Computed values

Task: estimate the PBEsol result for LaRhSi3 [I4mm] (+2.4% shear strain between [100] and [001]).
Answer: average DOS within approximately ±0.2 eV of the Fermi level 0.353 states/eV per atom, E_strain 2.269 meV/atom and stress in shear 1.739 GPa

Task: estimate the PW91 result for CrLaGe3 [P6_3/mmc] ((0001) in-plane biaxial strain of -1%).
Answer: average DOS within approximately ±0.2 eV of the Fermi level 0.346 states/eV per atom, spin polarization near E_F -46.78 % and maximum local spin moment 1.731 Bohr magnetons
Experimentally, unstrained CrLaGe3 (hexagonal perovskite, P63/mmc) has an ordered moment of 1.4 μB (for Cr, 5 K, neutron powder diffraction).

Task: estimate the r2SCAN result for AlCu [P4/mmm].
Answer: average DOS within approximately ±0.2 eV of the Fermi level 0.274 states/eV per atom

Q: What does PBE give for Ag2CuBi [P3m1]?
A: The average DOS within approximately ±0.2 eV of the Fermi level is 0.367 states/eV per atom.

Task: estimate the PBE result for AlCo2Si2 [P-3m1].
Answer: average DOS within approximately ±0.2 eV of the Fermi level 0.304 states/eV per atom

Q: What does PBE give for L12 Ni3Fe [Pm-3m]?
A: The average DOS within approximately ±0.2 eV of the Fermi level is 0.727 states/eV per atom, the mean magnitude of the group velocity on the Fermi surface is 3.348 10⁵ m/s, the spin polarization near E_F is -59.64 % and the maximum local spin moment is 2.939 Bohr magnetons.
In the lab, it shows an ordered moment of 2.75 μB (for Fe, neutron diffraction).

Task: estimate the PBEsol result for Cu5F3Cl2 [R-3m] (at 3 GPa).
Answer: average DOS within approximately ±0.2 eV of the Fermi level 0.416 states/eV per atom

Task: estimate the PBEsol result for TiW [Pmmn].
Answer: average DOS within approximately ±0.2 eV of the Fermi level 1.275 states/eV per atom

Task: estimate the TPSS result for AgZr [Pm-3m].
Answer: average DOS within approximately ±0.2 eV of the Fermi level 1.549 states/eV per atom and mean magnitude of the group velocity on the Fermi surface 2.800 10⁵ m/s

Task: estimate the PBE result for C54 TiSi2 [Fddd] (+2.4% uniaxial strain along [100]).
Answer: average DOS within approximately ±0.2 eV of the Fermi level 0.349 states/eV per atom

Task: estimate the PBEsol result for TiW4 [C2/m].
Answer: average DOS within approximately ±0.2 eV of the Fermi level 0.615 states/eV per atom, direction-averaged ω_p 5.959 eV and orientation-averaged ρλ product 9.260 10⁻¹⁶ Ω m²

Task: estimate the r2SCAN result for NiPt2Ge2 [Amm2] (pressure: 7.5 GPa).
Answer: average DOS within approximately ±0.2 eV of the Fermi level 0.373 states/eV per atom